Simulation summary

formula; symmetry; system; lab value; method; result
ScAcRb2S4; P2/m; -; -; r2SCAN+rVV10; "energy above the hull (EAH) 70 meV per atom; E_coh 4.79 eV per atom; density 4.18 g/cm3; SOC-corrected formation energy -2.034 eV per atom"
ScCuS2; P2/m; -; ScCuS2 (P3m1): smallest direct gap 2.3 eV (optical absorption), band gap 2.05 eV (powder, diffuse reflection spectroscopy); HSE06; "calculated Eg (direct) 2.19 eV; calculated energy gap including spin-orbit interaction 1.66 eV"
MnScInS3; Pnma; -; -; r2SCAN; "abs(CQ) for Sc 3.65 MHz; highest Sc NQR frequency 0.759 MHz; EFG tensor eigenvalue Vzz for In -14.7 ×10²¹ V/m²; asymmetry parameter of the electric field gradient at In 0.93; abs(CQ) for In 274 MHz; highest In NQR frequency 42.4 MHz"
Tm4Ni13C4; Cmmm; -; -; r2SCAN; "color coordinate L* 77; a* value 1; colour coordinate b* 4; CIELAB chroma C* 4"
C6H12F6N2OSi; P21; -; volume 9.28 Å³/atom (100 K, diffraction); r2SCAN+rVV10; volume 8.7 Å^3/atom
Eu6SbO12; R-3; -; -; r2SCAN; total magnetic moment per atom 1.84 Bohr magnetons per atom
Hg2AgTlCl8; P-1; -; -; r2SCAN+rVV10; "average Bader volume per Tl atom 18.3 Å³; average Bader volume per Ag atom 19.7 Å³; average Bader volume per Hg atom 21.5 Å³; average Bader volume per Cl atom 29.2 Å³"
TaV5Ga6; P2/m; -; -; r2SCAN; "EFG tensor eigenvalue Vzz for Ta 14.9 ×10²¹ V/m²; asymmetry parameter of the electric field gradient at Ta 0.22; abs(CQ) for Ta 1140 MHz; highest Ta NQR frequency 243 MHz"
SnLa4AsS2; P2/m; -; -; r2SCAN+rVV10; "distance between the nearest lanthanum and sulfur atoms 3.00 Å; distance between the nearest lanthanum and arsenic atoms 3.07 Å; distance between the nearest lanthanum and tin atoms 3.13 Å"
PtRhNi; Cmcm; -; -; r2SCAN; "resistivity × MFP, worst axis 9.08 ×10⁻¹⁶ Ω m²; current spin polarisation P 17 %"
Cs2GeBr2Cl4; I4/mmm; -; -; r2SCAN+rVV10 shifted to the HSE06 gap; "n∞ 1.82; high-frequency dielectric constant 3.31; n(589 nm) 1.87; long-wavelength birefringence 0.047; 589 nm birefringence 0.063; E_onset (direct absorption, α = 1/μm) 3.13 eV"
MgZr4Pd5; P4/mmm; -; -; r2SCAN; "average Bader volume per Mg atom 5.9 Å³; average Bader volume per Zr atom 14.4 Å³; average Bader volume per Pd atom 23.5 Å³"
Ir4Y3Ge13; Pm-3n; -; -; r2SCAN; volume 18.1 Å^3/atom
Nb3SrS6; P63/mcm; -; -; r2SCAN; "abs(CQ) for S 4.08 MHz; highest S NQR frequency 2.06 MHz"
BiSnGaSr2; Pmmn; Sn-119 Mossbauer data; -; r2SCAN+rVV10; "Sn Mössbauer isomer shift with respect to CaSnO3 or SnO2 2.05 mm/s; QS(Sn) -0.74 mm/s; EFG tensor eigenvalue Vzz for Sn 8.86 ×10²¹ V/m²; asymmetry parameter of the electric field gradient at Sn 0.24"
UAc2Cs3S6; C2/m; -; -; r2SCAN+rVV10; total magnetic moment per atom 0.00 Bohr magnetons per atom
NdTe3; Cmcm; -; -; r2SCAN+rVV10; "position of the reflectivity dip 480 nm; reflectance at the dip 27 %"
Al3Cu2La3; Cmcm; -; -; r2SCAN; resistivity × MFP, worst axis 28.9 ×10⁻¹⁶ Ω m²
C12H14O2; P-1; -; -; r2SCAN+rVV10; energy spacing of the two uppermost valence bands 0.06 eV
IrZn2Br8; C2/m; -; -; r2SCAN+rVV10; formation energy -0.66 eV per atom
tsumoite (BiTe); -; -; -; r2SCAN+rVV10; "color coordinate L* 87; a* value -1; colour coordinate b* -4; CIELAB chroma C* 4"
NaBa3Si23; Pm-3n; -; volume 20.09 Å³/atom (diffraction); r2SCAN; volume 20.1 Å^3/atom
GaLa3Br3; Pm-3m; -; -; r2SCAN+rVV10; "mean net atomic charge of La from Bader analysis 1.43 e; mean net atomic charge of Ga from Bader analysis -1.77 e; mean net atomic charge of Br from Bader analysis -0.84 e"
CaB3O6H; Pna21; -; -; r2SCAN; "hole effective mass along the c axis 5.6 m0; mh* (∥ b) 11 m0; a-axis hole effective mass 17 m0"
AuBiOTe; P4/nmm; -; -; r2SCAN; formation energy -0.52 eV per atom
C5H6N2O4; P-1; -; -; r2SCAN+rVV10; formation energy -0.53 eV per atom
Ni5EuP3; Cmcm; -; -; r2SCAN; barycentre of the filled part of the P 3p band referenced to the Fermi energy -5.16 eV
AsOF; P21; -; -; r2SCAN+rVV10; second-order elastic constant C46 -5.2 GPa
La2Cu2O5; C2/m; -; -; HSE06; calculated Eg (direct) 3.26 eV
SnHfMnO6; P42nm; -; -; r2SCAN+U; "maximum local spin magnetic moment μ_spin within a sphere 2.65 Bohr magnetons; energy of the most stable non-altermagnetic spin configuration with respect to the most stable altermagnetic one -5.9 meV per magnetic atom"
Rb2K2BeP2; R-3m; -; -; r2SCAN+rVV10; volume 33.6 Å^3/atom
Bi2YTlO6; R3; -; -; r2SCAN; "energy above the hull (EAH) 62 meV per atom; E_coh 4.54 eV per atom; density 8.53 g/cm3; SOC-corrected formation energy -1.661 eV per atom"